B2AsP (P-4m2), 3 + 3 superlattice by MGGAC → hole mass (harmonic mean over directions) 0.273 m_e, median energy of the optical transitions 6.769 eV
Ge1 Ir2 Sn1 (P-3m1), 2/2 SL by PET-OMat-S (machine-learned potential) → formation energy -0.2 eV per atom
Fe1 Rh3 (P63/mmc) by MACE-MPA-0 (machine-learned potential) → volume 14 Å³ per atom
1T-HfS2 (P-3m1) by r2SCAN+D3(BJ) → lattice constant a 3.629 Å, lattice constant c 5.878 Å, density 6.008 g/cm³, mean distance to the nearest neighbour 2.540 Å, mean distance from Hf to its 6 nearest neighbours 2.540 Å; vs experiment: a = 3.625, c = 5.846 Å (CdI2 type), density = 6.03 g/cm³
Ba1 Cu2 Ge4 Sr1 (C2/m), 2/2 SL by PBEsol → volume 21 Å³ per atom
Fe2 Ga1 Ni1 (F-43m) by PBEsol → lattice constant a 5.666 Å, density 8.765 g/cm³, mean distance to the nearest neighbour 2.454 Å, mean distance from Ga to its 8 nearest neighbours 2.454 Å; vs experiment: a = 5.796 Å (polycrystal, 298 K, X-ray diffraction)
As1 Co2 Te2, two-dimensional (2D) nanosheet, bilayer, one layer rotated by 180°, Te directly above Co by r2SCAN+rVV10 → density of states within about 0.2 eV of the Fermi level 0.474 states/eV per atom, binding energy of the two layers 0.374 J/m²
Co1 Ir2 Si2 (P-3m1) by HSE06 → elastic Debye temperature 435.1 K
Cu3 Ni1 (I4/mmm) by BLYP → density of states within about 0.4 eV of the Fermi level 0.471 states/eV per atom
Fe2Pt2NiAuCu2 (P-4m2), 2 + 2 superlattice by r²SCAN → density 13.72 g/cm³, mean distance to the nearest neighbour 2.607 Å, lattice constant a 3.869 Å, lattice constant c 14.30 Å, mean distance from Au to its 12 nearest neighbours 2.710 Å, mean distance from Ni to its 12 nearest neighbours 2.627 Å
Ge4 Mo1 V1 (Cmmm), 1/1 SL by r²SCAN → mean distance from V to its 10 nearest neighbours 2.694 Å
S1 Se1 Zn2 (P-4m2), 1/1 SL by r²SCAN → hole mass (harmonic mean over directions) 0.360 m_e
PdPtB (P2/m), 2 + 2 superlattice by r²SCAN → elastic Debye temperature 275.6 K
Ir1 Rh1 Ta1 Zn1 (I-4m2) by PET-OMat-S (machine-learned potential) → shear modulus (Hill average) 86.17 GPa, Young's modulus (Hill average) 229.7 GPa, elastic constant C11 297.9 GPa, elastic constant C12 171.4 GPa, elastic constant C13 205.2 GPa, elastic constant C33 306.8 GPa
SrCaIr2O6 (Amm2), 1 + 1 superlattice by SevenNet-l3i5 (machine-learned potential) → shear modulus (Hill average) 61.28 GPa, Young's modulus (Hill average) 161.6 GPa, highest zone-centre vibration of the computed cell 615.2 cm⁻¹, Poisson's ratio (Hill average) 0.319, longitudinal speed of sound in a polycrystal 5.269 km/s, transverse speed of sound in a polycrystal 2.719 km/s
Bi2 Cu1 In4 Ni1 Pd2 (P3m1), 2/2 SL by mBEEF (remark: doubtful: it includes the strain energy of another functional's geometry) → formation energy -0.2 eV per atom
Ni1 Pt2 Zn1 (P4/mmm) by PBEsol → volume 13 Å³ per atom
B8 Cr1 W1 (P2/m), 1/1 SL by PBEsol+DMFT → largest lasting moment of a d shell in the paramagnet 0.000 μB, largest instantaneous moment of a d shell 1.796 μB, mass enhancement of the quasiparticles 1.073
C1 N2 Ti3 Zr3 (P-31m), 2/2 SL by PBEsol → magnetic moment 0.0 μB per atom
La2Ir2AlGa2 (Cm) by vdW-DF-cx → density of states within about 0.4 eV of the Fermi level 0.602 states/eV per atom
ScCuSi (P63/mmc) by SevenNet-0 (machine-learned potential) → shear modulus (Hill average) 40.62 GPa, Young's modulus (Hill average) 107.2 GPa, elastic constant C11 202.5 GPa, elastic constant C12 93.70 GPa, elastic constant C13 81.02 GPa, elastic constant C33 87.40 GPa
S5 Se3 Ti2 W2 (Cm) by r2SCAN+D3(BJ) → formation energy -1.0 eV per atom
Co1 Fe1 Ge1 Ru1 (P3m1), 3/3 SL by PBEsol → longitudinal speed of sound in a polycrystal 5.851 km/s, transverse speed of sound in a polycrystal 2.930 km/s, elastic Debye temperature 424.8 K
As1 In2 P1 (P4/nmm), 2/2 SL by rSCAN → density of states within about 0.4 eV of the Fermi level 0.481 states/eV per atom